First-principles data

LAK gives monoclinic barium magnesium telluride (BaMgTe4) (P21/c, No. 14) a hole conductivity effective mass (directional harmonic mean) of 0.583 mₑ. DFT-r2SCAN gives LaTaO4 (P2/c) a theoretical bandgap energy of 4.44 eV. DFT-PBEsol predicts that Ni5Pd3 (I4/mmm) (-1% biaxial strain in the (001) plane) has a DOS within ~0.2 eV of EF of 1.678 states/eV per atom, a degree of spin polarisation around EF of -78.44 % and a highest spin moment of any atom of 0.815 μB. WC gives orthorhombic hafnium niobium oxide (Hf3NbO8) (Amm2, No. 38) a mean atomic volume of 10.8 Å^3/atom. MACE-MPA-0 (machine-learned potential) gives rhombohedral gallium carbide (Ga4C) (R-3m, No. 166) a Voigt–Reuss–Hill shear modulus of 16.39 GPa, a Young's modulus E in the Hill approximation of 43.24 GPa, an elastic modulus C11 of 52.44 GPa, an elastic modulus C12 of 25.05 GPa, an elastic modulus C13 of 30.83 GPa and an elastic modulus C33 of 98.37 GPa. CHGNet 0.3.0 (machine-learned potential) predicts that monoclinic Fe-Co-Pt compound FeCo2Pt (P2/m, No. 10) (under +3.38% shear between [010] and [100]) has an elastic strain energy of 1.639 meV atom⁻¹ and a shear stress component of 1.378 GPa. DFT-HSE06 gives orthorhombic hafnium silicate (HfSiO4) (Cmmm, No. 65) a theoretical bandgap energy of 3.49 eV. When HfSiO4 (amorphous) is measured, the band gap is 6.0 eV. DFT-PBEsol gives monoclinic YLuSi2O7 (C2, No. 5) (remark: without LO-TO splitting) a top zone-centre optical mode of 1073 cm^-1. DFT-PBE gives rhombohedral Cu-Ag-Sn compound Cu3Ag3Sn2 (R3m, No. 160) a mean atomic volume of 17.3 Å^3/atom. DFT-PBE gives WAl4 (I4/m) (-2.4% biaxial strain in the (100) plane) (remark: doubtful: the cells may differ in a second way, such as a distortion that only some of them made, so their differences needn't come from the stated change) a mean atomic volume of 15.2 Å^3/atom. DFT-PBEsol gives B2 CoGa (Pm-3m, No. 221) a DOS within ~0.2 eV of EF of 0.599 states/eV per atom and a Fermi velocity averaged over the Fermi surface of 2.756 10⁵ m/s. DFT-PBE predicts that HfS2 (Pca21) has a me* of 0.87 mₑ. DFT-PBEsol gives La2CoO4 (I4/mmm) a DOS within ~0.2 eV of EF of 0.378 states/eV per atom, a degree of spin polarisation around EF of -66.89 %, a Voigt–Reuss–Hill shear modulus of 67.49 GPa, a Young's modulus E in the Hill approximation of 178.5 GPa, an elastic modulus C11 of 270.7 GPa and an elastic modulus C12 of 113.0 GPa. DFT-r2SCAN predicts that NbMoPt6 (P-6m2) (-1% uniaxial strain along [0001]) has a mean atomic volume of 15.4 Å^3/atom. PW91 gives cubic scandium aluminum nitride (ScAl3N4) (Pm-3m, No. 221) a mean atomic volume of 9.4 Å^3/atom. PET-OMat-S (machine-learned potential) predicts that monoclinic Co3Ni5Si3Ge (Pm, No. 6) has a minimum optical phonon frequency ω_min at the Γ point (imaginary modes negative) of 112.4 cm^-1. MACE-MPA-0 (machine-learned potential) gives cubic barium strontium niobium oxide (BaSrNb2O6) (Fm-3m, No. 225) a K0 of 163 GPa. DFT-PBE gives CoFe2O4 (Fd-3m) (+0.5% biaxial strain in the (001) plane) a DOS within ~0.4 eV of EF of 0.721 states/eV per atom, a degree of spin polarisation around EF of -94.14 % and a highest spin moment of any atom of 2.188 μB. DFT-PBE predicts that rhombohedral ruthenium cobalt platinum silicide (RuCo2PtSi8) (R3m, No. 160) has a density ρ of 6.209 g/cc, an average nearest-neighbor distance of 2.344 angstrom, an a of 3.860 angstrom, a lattice constant c of 39.72 angstrom and a mean distance between the platinum site and the 8 closest atoms of 2.509 angstrom. revPBE gives monoclinic Mg4TeSeS2 (Cm, No. 8) a K0 of 42 GPa. DFT-PBE gives stannite Cu2HgSnSe4 (I-42m, No. 121) a mean atomic volume of 25.6 Å^3/atom. Experimentally, it has a volume of 24.25 Å³/atom (diffraction). DFT-PBEsol predicts that tetragonal cerium aluminum germanide (CeAlGe) (I41md, No. 109) (uniaxially strained by +3% along [100], zero transverse strain) has a magnetization M of 0.31 μB per atom. Experimentally, unstrained CeAlGe (I41md) has a saturation moment per atom of 0.2667 μB (in a saturating field, along a, 1.8 K, vibrating-sample magnetometry at 140 kOe). PET-OMat-S (machine-learned potential) predicts that trigonal iron cobalt oxide (FeCoO2) (P3m1, No. 156) (remark: doubtful: it relaxed to a cell whose proportions differ from the given one's by over 8%) has a mean atomic volume of 10.2 Å^3/atom. PET-OMat-S (machine-learned potential) gives Zr2Nb2WC5 (R-3m) a mean atomic volume of 11.8 Å^3/atom.